Computed values

In2Ga3Sb5 (I-4m2, #119) | DFT (PBEsol) | enthalpy of formation -0.09 eV/atom
BaSi2 (P6/mmm, #191) | r2SCAN+SOC | enthalpy of formation -0.39 eV/atom; vs observed: BaSi2 (Pnma): formation enthalpy = -140 kJ/mol, or -0.484 eV/atom (powder, Knudsen effusion vapour pressures)
SrGaTaO5 (C2/c, #15) | DFT-LDA (remark: doubtful: it includes the strain energy of another functional's geometry) | enthalpy of formation -2.98 eV/atom
Zr2VCo3 (R-3m) | LAK (remark: doubtful: it includes the strain energy of another functional's geometry) | enthalpy of formation -0.04 eV/atom
BaMgPtGe2 (I-4m2, #119) | DFT (PBEsol) | enthalpy of formation -0.63 eV/atom
InAl2Ga2P3As2 (Cm, #8) | PET-MAD-S 1.6 (machine-learned potential) | enthalpy of formation -0.53 eV/atom
MoCrAs2P2 (Cm, #8) | PET-OMat-S (machine-learned potential) | enthalpy of formation -0.30 eV/atom
Y2CoInGa (Cm) | DFT (r2SCAN) (remark: doubtful: it includes the strain energy of another functional's geometry) | enthalpy of formation -0.45 eV/atom
Au2Cu3AgIn8 (P1, #1) | DFT (PBEsol) | enthalpy of formation -0.08 eV/atom
TiV3Rh4 (I4/mmm, #139) | DFT (r2SCAN) | enthalpy of formation -0.47 eV/atom
CaBi2O4 (C2/m, #12) | SevenNet-0 (machine-learned potential) | enthalpy of formation -1.77 eV/atom
PdSnSe4 (P21/c) | DFT (r2SCAN) (remark: doubtful: it includes the strain energy of another functional's geometry) | enthalpy of formation -0.21 eV/atom
IrCoAl2 (P4/mmm, #123) | DFT (PBEsol) | enthalpy of formation -0.78 eV/atom
SrAg2GeS4 (I222) | optB88-vdW (remark: doubtful: it includes the strain energy of another functional's geometry) | enthalpy of formation -0.90 eV/atom
Ge2SbS3 (P21/m) | r2SCAN+SOC (remark: doubtful: it includes the strain energy of another functional's geometry) | enthalpy of formation -0.18 eV/atom
Ti6CuAl2 (P-62m) | DFT (r2SCAN) | enthalpy of formation -0.23 eV/atom
TiV2Ir (F-43m, #216) | hybrid DFT (HSE06) (remark: doubtful: it includes the strain energy of another functional's geometry) | enthalpy of formation -0.58 eV/atom
SrPdAuSn2 (P4/nmm, #129) | DFT-LDA (remark: doubtful: it includes the strain energy of another functional's geometry) | enthalpy of formation -0.66 eV/atom
Cs3As (P63cm) | DFT (r2SCAN) | enthalpy of formation -0.43 eV/atom
W3Ir (Pm-3n, #223) | DFT (PBEsol) | enthalpy of formation -0.03 eV/atom
SrZrPt2 (P4/mmm) | DFT (r2SCAN) | enthalpy of formation -0.99 eV/atom
CdZn2Te3 (Cmc21, #36) | GAM (remark: doubtful: it includes the strain energy of another functional's geometry) | enthalpy of formation -0.32 eV/atom
V4C3Si (P63/mmc) | DFT-LDA (remark: doubtful: it includes the strain energy of another functional's geometry) | enthalpy of formation -0.58 eV/atom
Mg2Zn8Se2Te3S5 (Pm, #6) | DFT (PBEsol) | enthalpy of formation -0.75 eV/atom